Calculated properties

1. KAlO2 in P63/mmc, No. 194: AM05 calculated band gap 4.6 eV
2. ordered MgVI0.5Br3.5 in Cm, No. 8: HSE06+D3(BJ) (remark: not the ground state) calculated band gap 3.8 eV
3. dhcp Pd in P63/mmc, -0.8% uniaxial strain along [11-20]: rMS-RPBEl calculated band gap 0.0 eV [experiment: unstrained Pd (phase not stated): band gap 0 eV (a metal, no gap)]
4. Fe2CoNi5 in P2/m, No. 10: mBEEF calculated band gap 0.0 eV
5. ordered RbSr0.5Ca0.5As in P-4m2, No. 115: HISS calculated band gap 2.0 eV
6. Cd4Zn4S5Se3 in P3m1, on the lattice of Mg4Zn4S5Se3: HSE06 calculated band gap 1.7 eV
7. NbNi3Al4 in Pm, No. 6: HSE06 calculated band gap 0.0 eV
8. GaBAs2 in R3m, at 7.5 GPa: HSE06 calculated band gap 0.8 eV
9. Fe2CrCSn in P4/mmm, -3% uniaxial strain along [001]: HSE06 calculated band gap 0.0 eV
10. HgBeZn2S2Se2 in P2, No. 3: evGW@r2SCAN calculated band gap 2.4 eV
11. AgIn3Sb2Te2 in P-4m2, No. 115, +1% biaxial strain in the (001) plane: HSE06 calculated band gap 0.4 eV
12. zinc-blende InN, -1.2% biaxial strain in the (001) plane: r2SCANh calculated band gap 0.4 eV [experiment: unstrained InN (zincblende, F-43m): band gap 0.61 eV (direct)]
13. MgZn2PBr3 in Pm: r2SCAN+rVV10 calculated band gap 2.3 eV
14. Ga2AlNP2 in I-4m2, No. 119: r2SCAN calculated band gap 1.1 eV
15. RbLiSnCl6 in P312, at 4 GPa: HISS calculated band gap 5.0 eV
16. LuScCu2O2Te2 in P4mm, No. 99: HSE06 calculated band gap 1.2 eV
17. RbGaGeBr2Cl4 in C2: HSE06 calculated band gap 3.5 eV
18. rock-salt CaO in Fm-3m, No. 225, +1.5% uniaxial strain along [110]: DD-RSH-CAM calculated band gap 6.9 eV [experiment: unstrained CaO (Fm-3m): band gap 7.0 eV]
19. Ag2GeTe3 in Cmc21: HSE06 calculated band gap 0.7 eV [experiment: Ag2GeTe3 (phase not stated): band gap 0.25 eV (existence of the compound disputed)]
20. In2Ga2N3Sb in R3m, No. 160, at 16 GPa: SOGGA11 calculated band gap 0.0 eV
21. kesterite Ag2ZnSiSe4: HSE06 calculated band gap 2.0 eV
22. GaAl6As7 in R3m, No. 160: r2SCAN calculated band gap 1.7 eV
23. GaBr2I in C2/m, No. 12: HSE06+D3 calculated band gap 3.9 eV
24. Pb3Sn2HgTe6 in C2/m: HSE06 calculated band gap 0.0 eV
25. chalcopyrite CuAlS2: PBEsol+D3 calculated band gap 1.7 eV [experiment: band gap 3.5 eV (optical absorption and thermoreflectance)]
26. Mg2Cu in P63/mmc, No. 194, on the lattice of Mg2Pd: HSE06 calculated band gap 0.0 eV [experiment: unstrained Mg2Cu (Fddd): band gap 0 eV (metallic, no gap)]
27. ZnCrF6 in R-3, No. 148, -1.2% uniaxial strain along [0001]: PBEsol calculated band gap 0.0 eV
28. CdTiTa in P4/nmm, No. 129: AM05 calculated band gap 0.0 eV
29. PbSnTe2 in R3m, No. 160: optB88-vdW calculated band gap 0.3 eV
30. ZrPt5 in Cmmm, No. 65: AM05 calculated band gap 0.0 eV
31. Sc4As3Se in Cmmm: r2SCAN+SOC calculated band gap 0.0 eV
32. Ca2Al2Se5 in P-3m1, No. 164: HSE06+D3 calculated band gap 1.7 eV